Simulation summary

As measured, Er (hcp, P63/mmc) has a saturation moment per atom of 8.8 μB (in strong magnetic field). We ran DFT-PBEsol on cubic erbium in Fm-3m and found that its net spin moment is 2.19 μ_B/atom.
As measured, YTaO4 (P2/c) has an optical gap of 5.1 eV (at an unstated temperature, from absorption and luminescence, on a powder). We ran HSE06@PBE on M'-type yttrium tantalate and found that its calculated E_gap is 5.93 eV.
When brownmillerite In2O5Sr2 in Ima2 (ε_[001] = -1%, uniaxial) is calculated with DFT (LDA), the calculated smallest direct gap is 0.846 eV.
When Pb2SiC in Cm is calculated with DFT-PBEsol (remark: doubtful), the density of states N(E) averaged over approximately EF ± 0.2 eV is 0.317 states/eV per atom.
Experiment gives GaTe0.5Se0.5 (alloy, monoclinic, C2/m) a band gap of 1.8 eV (nanostructure, photoluminescence). We ran PBE+D3(BJ) on trigonal Ga2SeTe in P-3m1 and found that its calculated E_gap is 0.41 eV.
As measured, SrZrO3 (Pnma) has a volume of 13.79 Å³/atom (diffraction). We ran PET-OMat-S (machine-learned potential) on SrZrO3 in Pnma and found that its average volume per atom is 14.2 Å3/atom.
Experimentally, TiTe (P63/mmc) has a volume of 20.34 Å³/atom (diffraction). We ran PET-OMAD-S (machine-learned potential) on NiAs-type titanium monotelluride in P63/mmc and found that its average volume per atom is 20.5 Å3/atom.
As measured, AuLi3 (Fm-3m) has a volume of 15.64 Å³/atom (diffraction). When cubic AuLi3 in Fm-3m is calculated with DFT (LDA), the average volume per atom is 14.2 Å3/atom.
When tetragonal CCd2Rb4S2 in P4/mmm is calculated with PET-MAD-S 1.6 (machine-learned potential), the average volume per atom is 30.1 Å3/atom.
When Ag2Ga in P-62m is calculated with rSCAN, the density of states N(E) averaged over approximately EF ± 0.2 eV is 0.274 states/eV per atom.
When monoclinic GeNiPt3Si3 in Pm is calculated with PET-OMat-S (machine-learned potential), the softest optical mode frequency at q = 0 (negative if unstable) is 44.02 cm-1.
Experimentally, unstrained WO3 (P4/nmm) has a volume of 13.83 Å³/atom (diffraction). When tetragonal tungsten(VI) oxide in P4/nmm (ε_[110] = +3%, uniaxial) is calculated with DFT-PBEsol (remark: doubtful), the average volume per atom is 14.1 Å3/atom.
When orthorhombic Fe5Mn3 in Cmm2 is calculated with DFT (LDA), the density of states N(E) averaged over approximately EF ± 0.2 eV is 1.409 states/eV per atom, the spin polarization near EF is 33.97 % and the largest on-site spin moment is 2.065 Bohr magnetons.
When Li2TaNbO6 in R3 is calculated with HSE06@PBE, the calculated smallest direct gap is 5.477 eV.
We ran PET-MAD-S 1.6+D3(BJ) (machine-learned potential) on ScAlN2 in R-3m and found that its average volume per atom is 9.6 Å3/atom.
We ran DFT-PBEsol on tetragonal BrClI4Rb2Sn in I4mm and found that its ΔEf is -1.18 eV per atom.